According to PBEsol, the (010) surface plane of ordered In₀.₇₅Al₀.₂₅As in Cm, #8 (10.5 Å film) has a computed band gap of 0.75 eV.
At the RPBE level, Sn₆Ge₈Si₅C in Pm, #6 shows a computed band gap of 0.00 eV.
According to HSE06@PBE, a 2D form of 2H-WSSe (1 layer) has a computed band gap of 2.37 eV. As measured, WSSe (P3m1) has an optical gap of 1.84 eV (film, 1 layer, photoluminescence band centre).
At the PBEsol+D3(BJ) level, a (11-20) film of Ga2AsSb (about 8 Å thick ({110} on the underlying cubic axes)) shows a computed band gap of 0.81 eV.
At the PBEsol level, the (112̄0) surface plane of PbSiGe₂ in R3m, #160 (4.2 Å film) shows a computed band gap of 0.28 eV.
At the HSE06@PBE level, the (110) surface of MgGeP2 in I-42d (4.1 Å film) shows a computed band gap of 2.05 eV. When bulk MgGeP2 (sphalerite, F-43m) is measured, the band gap is 2.0 eV.
According to r2SCAN, the (112̄0) surface plane of norsethite MgBaC₂O₆ in R3̄m, #166 (10.1 Å film) has a computed band gap of 4.44 eV.
At the HSE06@PBE level, the (112̄0) surface plane of alpha-lithium metagallate (4.4 Å film) shows a computed band gap of 3.65 eV. Measurements on bulk LiGaO2 (Pna21) find a band gap of 5.2 eV.
At the PBE level, the (010) surface of AlTaO4 in Pbcn (5.7 Å film) shows a computed band gap of 4.45 eV.
At the PBEsol level, tetragonal sodium metaniobate in P4/mbm, #127 shows a computed band gap of 1.65 eV. Experimentally, NaNbO3 (perovskite, Pbcm) has a band gap of 3.3 eV.
According to PBE, the (100) surface of HfZrO4 in P21 (5.1 Å film) has a computed band gap of 3.48 eV.
According to HSE06@PBE, GeSi3O8 in P2/m has a computed band gap of 5.92 eV.
According to PBEsol, AlGa₃As₃Sb in Cm, #8 has a computed band gap of 0.00 eV.
According to r2SCAN, WNbTe₄ in Cm, #8 has a computed band gap of 0.00 eV.
According to PBE+D3(BJ), Bi8TeSe5 in P2/m has a computed band gap of 0.00 eV.
At the HSE06@PBE level, the (110) surface plane of tetragonal germanium oxide (12.7 Å film) shows a computed band gap of 2.95 eV. In the lab, bulk GeO2 (rutile, P42/mnm) shows a band gap of 4.68 eV.
According to PBE0@PBE, GaIn2P2As in Cm has a computed band gap of 1.73 eV.
According to LDA, PtSeS in P2₁/c, #14 has a computed band gap of 0.31 eV.
At the HSE06@PBE level, SnHfGe₄Si₂O₁₆ in C2/m, #12 shows a computed band gap of 4.02 eV.
At the HSE06 level, LiBi₄Sb₄InTe₁₄ in P2/m, #10 shows a computed band gap of 0.00 eV.
According to WC, the (100) surface plane of rutile (titanium(IV) oxide) (13.9 Å film) has a computed band gap of 2.11 eV. In experiments on bulk TiO2 (rutile, P42/mnm), the band gap is 3.0 eV (bulk).
According to HSEsol, the (112̄0) surface plane of MgGaAlO₄ in R3m, #160 (7.9 Å film) has a computed band gap of 3.92 eV.
At the HSE06@PBE level, the (010) surface plane of Sn₂PbO₃ in P2₁/m, #11 (5.9 Å film) shows a computed band gap of 1.62 eV.
At the RPBE level, the (0001) surface plane of Ir₂Co in P3̄m1, #164 (6.4 Å film) shows a computed band gap of 0.00 eV.